{"compound": "PSr", "space_group": "P6̄m2, no. 187", "method": "OFR2", "computed Eg^dir [eV]": 1.307}
{"compound": "N₂PTl", "space_group": "Fd3̄m, no. 227", "system": "with the lattice vectors of CsPN₂", "method": "HSE06", "computed Eg^dir [eV]": 2.021}
{"compound": "Co₂NbSi₂Ta", "space_group": "P4̄m2, no. 115", "system": "(001) biaxial strain, ε = -0.75%", "method": "DD-r2SCANH+SOC", "remark": "doubtful: the step to a band edge, which was taken from another method's bands, may not hold here", "computed Eg^dir [eV]": 1.794}
{"compound": "F₆PbRb₂Zn", "space_group": "Fm3̄m, no. 225", "system": "external pressure of 5 GPa", "method": "HSE06", "computed Eg^dir [eV]": 6.234}
{"compound": "Cd₂S₂Se₃Zn₃", "space_group": "Imm2, no. 44", "system": "(001) biaxial strain, ε = +0.5%", "method": "RS-DDH", "computed Eg^dir [eV]": 2.105}
{"compound": "BaO₈Sb₂Zr", "space_group": "P3̄m1, no. 164", "system": "with the lattice vectors of BaZrP₂O₈", "method": "HSE06", "computed Eg^dir [eV]": 4.669}
{"compound": "Br₆CuHfLi", "space_group": "R3, no. 146", "system": "shear strain of +1.5% between the [11̄00] and [0001] directions", "method": "DD-PBE0", "computed Eg^dir [eV]": 4.200}
{"compound": "Sr2Se3", "space_group": "I41md", "system": "at 2 GPa", "method": "PBEsol", "remark": "doubtful: the gap is so narrow that the bands may be crossed or inverted", "computed Eg^dir [eV]": 0.141}
{"compound": "iron pyrite (FeS₂)", "system": "external pressure of 5 GPa", "method": "HSE06", "computed Eg^dir [eV]": 2.207}
{"compound": "Cs₂Na₂S₃SeZr", "space_group": "P1, no. 1", "method": "DD-r2SCANH", "computed Eg^dir [eV]": 5.407}
{"compound": "CdCu₂SSe₃Sn", "space_group": "Cm, no. 8", "system": "+1% [010] uniaxial strain", "method": "HISS", "computed Eg^dir [eV]": 1.322, "energy difference ΔE with respect to the unstrained lattice [meV/atom]": 0.541, "applied uniaxial stress (σ > 0 for tension) [GPa]": 0.741}
{"compound": "Cu₂In₂MgS₅", "space_group": "Cm, no. 8", "system": "(010) biaxial strain, ε = +4.5%", "method": "HSE06", "computed Eg^dir [eV]": 0.997, "energy difference ΔE with respect to the unstrained lattice [meV/atom]": 30.27, "mean in-plane stress σ∥ (positive = tensile) [GPa]": 4.709}
{"compound": "Al₃As₄In", "space_group": "P3m1, no. 156", "method": "PBEsol", "computed Eg^dir [eV]": 0.955}
{"compound": "Ca₄ClF₇", "space_group": "Pm, no. 6", "method": "HSE06", "computed Eg^dir [eV]": 7.350}
{"compound": "CuAl3P2S2", "space_group": "P-4m2", "method": "HSE06", "computed Eg^dir [eV]": 2.286, "hole eff. mass (directional harmonic avg.) [mₑ]": 0.622}
{"compound": "Ag3Cd2BiO6", "space_group": "C2/m", "method": "HSE06", "remark": "doubtful", "computed Eg^dir [eV]": 0.884}
{"compound": "As₄Cs₃H₄Rb", "space_group": "P1, no. 1", "system": "external pressure of 2 GPa", "method": "GLLB-SC", "computed Eg^dir [eV]": 1.636}
{"compound": "Ga₃P₂Sb", "space_group": "P4̄m2, no. 115", "method": "r2SCANh", "computed Eg^dir [eV]": 1.236, "measured": "Ga3P2Sb (alloy, F-43m): band gap 1.65 eV (film)"}
{"compound": "Cu₂LuO₂ScTe₂", "space_group": "P4mm, no. 99", "system": "with the lattice vectors of LuScCu₂O₂Se₂", "method": "HSE06", "computed Eg^dir [eV]": 2.627}
{"compound": "AlLuO₃", "space_group": "P2₁/m, no. 11", "method": "LDA", "computed Eg^dir [eV]": 3.698}
{"compound": "Cd₈S₆SeTe", "space_group": "R3m, no. 160", "system": "-1% [0001] uniaxial strain", "method": "HSE06", "computed Eg^dir [eV]": 0.598, "energy difference ΔE with respect to the unstrained lattice [meV/atom]": 0.576, "applied uniaxial stress (σ > 0 for tension) [GPa]": -0.678}
{"compound": "CaLa₂O₆Sn", "space_group": "R3, no. 146", "system": "with the lattice vectors of PbLa₂SnO₆", "method": "HSE06", "computed Eg^dir [eV]": 5.076}
{"compound": "GeSi₃", "space_group": "I4̄2d, no. 122", "method": "LC-ωPBE", "computed Eg^dir [eV]": 5.282}
{"compound": "As₄Cu₂Mg₂Sr₃", "space_group": "P3̄m1, no. 164", "method": "HISS", "computed Eg^dir [eV]": 1.663, "hole eff. mass (directional harmonic avg.) [mₑ]": 0.195}
{"compound": "LiN₃", "space_group": "C2/m, no. 12", "method": "GW (G₀W₀@r2SCAN)", "computed Eg^dir [eV]": 7.703}
{"compound": "Ruddlesden-Popper Ba2SnO4", "space_group": "I4/mmm", "system": "-1% uniaxial strain along [110]", "method": "HSE06", "computed Eg^dir [eV]": 4.735}
{"compound": "As₃PSi₂Zn₂", "space_group": "C2, no. 5", "system": "(001) biaxial strain, ε = +3%", "method": "evGW0@r2SCAN", "computed Eg^dir [eV]": 1.769}
{"compound": "CdI2-type S₂Si", "system": "-0.5% [112̄0] uniaxial strain", "method": "rVV10", "computed Eg^dir [eV]": 1.893}
{"compound": "B₂NP", "space_group": "P4̄m2, no. 115", "system": "external pressure of 4 GPa", "method": "HSE06", "computed Eg^dir [eV]": 1.401}
{"compound": "GaAl2B2N5", "space_group": "Imm2", "system": "at 8 GPa", "method": "TASK", "computed Eg^dir [eV]": 4.019}
{"compound": "BGa₄P₅", "space_group": "R3m, no. 160", "method": "PBEsol", "computed Eg^dir [eV]": 0.676}
{"compound": "NbO₄Tl₃", "space_group": "Imm2, no. 44", "system": "external pressure of 2 GPa", "method": "RS-DDH", "computed Eg^dir [eV]": 3.912}